First-principles data

We ran r²SCAN on θ-TaN (P-6m2) (remark: without LO-TO splitting) and found that its highest phonon wavenumber at q = 0 (without LO–TO splitting) is 548 cm^-1.
When MnPS3 (C2/m) is measured, the optical gap is 3.0 eV (monoclinic) and the ordered moment is 4.43 μB (for Mn, by neutron diffraction). When MnPS3 (C2/m, no. 12) is calculated with r2SCAN0, the calculated smallest valence-to-conduction band gap at the same k-point is 3.866 eV and the maximum local spin moment is 4.507 μ_B.
We ran LDA (VWN) on double perovskite Ba2MgWO6 and found that its calculated smallest valence-to-conduction band gap at the same k-point is 2.900 eV.
When Mg2CdZn3Se6 (P3m1, no. 156) (-0.5% biaxial strain in the (11-20) plane) is calculated with WC, the m_e* is 0.12 m0.
We ran GLLB-SC on PbSiS4 (I-4) (at 6 GPa) and found that its calculated bandgap energy is 0.67 eV.
We ran SevenNet-l3i5 (machine-learned potential) on Ba2ZrSnO6 (P4/mmm, no. 123) and found that its modulus of rigidity (Hill average) is 88.76 GPa, its isotropic Young's modulus in the Voigt–Reuss–Hill (VRH) scheme is 221.7 GPa, its C11 is 267.1 GPa, its C12 is 98.63 GPa, its C13 is 81.33 GPa and its C33 is 268.1 GPa.
When Y3AlO6 (Cm, no. 8) (+2.4% biaxial strain in the (001) plane, other dimensions held) is calculated with PET-OMAD-S (machine-learned potential), the strain energy per atom is 9.883 meV per atom and the mean biaxial stress (tension positive) is 3.964 GPa.
We ran PET-OMat-S (machine-learned potential) on B31 NiSi (+1% biaxial strain in the (001) plane) and found that its lowest ω_opt(Γ) (< 0 if imaginary) is 155.3 cm^-1.
When ordered In1.5Al0.5O3 (R3, no. 146) (-1.2% biaxial strain in the (0001) plane) is calculated with GGA-PBE, the m_e* is 0.20 m0.
We ran r2SCANh on ordered WS0.75Se1.25 (Pm, no. 6) (+2.4% shear strain between [010] and [001]) and found that its calculated bandgap energy is 1.39 eV.
When MnFe2Pt (Pmm2, no. 25) (+2% biaxial strain in the (100) plane) is calculated with r²SCAN, the calculated bandgap energy is 0.00 eV.
When GeSiO4 (P21) is calculated with GGA-PBEsol, the atomic volume is 14.7 Å3/atom.
We ran rVV10 on ordered CuGeSeTe0.5S0.5 (Pm, no. 6) and found that its mass density is 5.813 g/cm³, its average distance from each atom to its closest neighbor is 2.547 Å, its a-axis length is 3.945 Å, its lattice parameter b is 3.835 Å, its c-axis length is 11.14 Å and its ∠(a, c) of the conventional cell is 91.15 °.
We ran r²SCAN on KBiHf2O6 (Pmm2, no. 25) and found that its maximum distance from Hf to its first-shell neighbors is 2.164 Å.
When PbSi3C4 (P3m1, no. 156) (+1.5% uniaxial strain along [11-20], other dimensions held) is calculated with MACE-MPA-0 (machine-learned potential), the lowest ω_opt(Γ) (< 0 if imaginary) is 87.71 cm^-1.
When Cu2PN2Br (P-6m2, no. 187) is calculated with GGA-PBEsol, the calculated bandgap energy is 0.00 eV.